Simulation summary

compound & space group & system & theory & remark & ω_max(Γ) [cm⁻¹] & experiment \\
\hline
In3PAs2 & I-4m2 & - & r²SCAN & without LO-TO splitting & 304 & - \\
ZrSi₅N₈ & Pm & - & GFN1-xTB (tight binding) & without LO-TO splitting & 948 & - \\
Pb₂SSe & P4/mmm & - & DFT-LDA & without LO-TO splitting & 101 & - \\
MgZn₃O₄ & P3m1 & - & GGA-PBE & without LO-TO splitting & 571 & - \\
PrRh₃C₂ & P6/mmm & - & PET-OMat-S (machine-learned potential) & without LO-TO splitting & 476 & - \\
L12 ScIn₃ & - & uniaxial strain ∥ [111]: -3.6%, transverse dimensions constant & PET-OMat-S (machine-learned potential) & without LO-TO splitting & 199 & - \\
15R-SiC & - & (0001) biaxial strain, ε = -0.5% & GGA-PBEsol & without LO-TO splitting & 928 & unstrained SiC (15R, R3m): highest zone-centre phonon = 965 cm⁻¹ (Raman) \\
FeS & P4/nmm & +0.8% biaxial strain in the (001) plane & PBE+D3(BJ) & without LO-TO splitting & 413 & - \\
Sn₃Bi₂ & P3̄m1 & lattice fixed to that of Pb₃Bi₂ & GGA-PBEsol & without LO-TO splitting & 97 & - \\
NaH & Fm3̄m & (001) biaxial strain, ε = -0.75% & GGA-PBEsol & without LO-TO splitting & 545 & unstrained NaH (Fm-3m): highest zone-centre phonon = 500.3 cm⁻¹ (powder, zone-centre TO phonon) \\
AgCrTe₂ & R3m & (0001) biaxial strain, ε_∥ = +3%, ε_⊥ = 0 & GGA-PBE & without LO-TO splitting & 200 & - \\
WSe₃ & Pm3̄m & - & PET-MAD-S 1.6 (machine-learned potential) & without LO-TO splitting & 233 & - \\
α-quartz BeF₂ & P3₁21 & - & GGA-PBEsol & without LO-TO splitting & 867 & - \\
Sn₂GeS₃ & P3̄m1 & - & PET-MAD-S 1.6 (machine-learned potential) & without LO-TO splitting & 233 & - \\
CoNiCu & P3m1 & - & PET-OMat-S (machine-learned potential) & without LO-TO splitting & 267 & - \\
WSTe & R3m & external pressure of 2 GPa & PBE+D3(BJ) & without LO-TO splitting & 398 & - \\